First-principles data

* cobalt diiodide (CoI₂), 2D sheet, two layers, parallel, I over a deeper I: DFT (LDA) magnetic moment per atom 0.34 μ_B/atom
* Hf₃Ta₃Ti₂ [Pmmm, #47], 1 + 1 superlattice: DFT (LDA) magnetic moment per atom 0.00 μ_B/atom
* Cr2S2Se, sheet, two layers, turned 180°, S over Cr: PBE+D3(BJ) magnetic moment per atom 0.89 μ_B/atom
* half-Heusler GdPtBi: RPBE magnetic moment per atom 2.34 μ_B/atom; vs experiment: saturation moment per atom 2.167 μB (single crystal, in a saturating field, 1.4 K, high-field magnetisation)
* MnFeCoNi [Pmmn, #59], 1 + 1 superlattice: DFT-PBEsol magnetic moment per atom 1.91 μ_B/atom; vs experiment: MnFeCoNi (fcc, Fm-3m): saturation moment per atom 0.19 μB (as-cast, not at 0 K)
* vanadium ditelluride (VTe₂), 2D sheet: LDA (VWN) magnetic moment per atom 0.10 μ_B/atom
* CrPI, 2D sheet: rSCAN magnetic moment per atom 0.67 μ_B/atom
* SnPbZrRuO₆ [R3m, #160], 1 + 1 superlattice: DFT (LDA) magnetic moment per atom 0.20 μ_B/atom
* CrPCl, 2D sheet, two layers, parallel, P over Cl: r²SCAN+rVV10 magnetic moment per atom 0.67 μ_B/atom
* MnPtSe₂ [Pmma, #51]: DFT-r2SCAN magnetic moment per atom 0.92 μ_B/atom
* CoCuIn [P3m1, #156]: SCAN magnetic moment per atom 0.47 μ_B/atom
* LaCeBr₆ [P-6, #174]: DFT-PBEsol magnetic moment per atom 0.12 μ_B/atom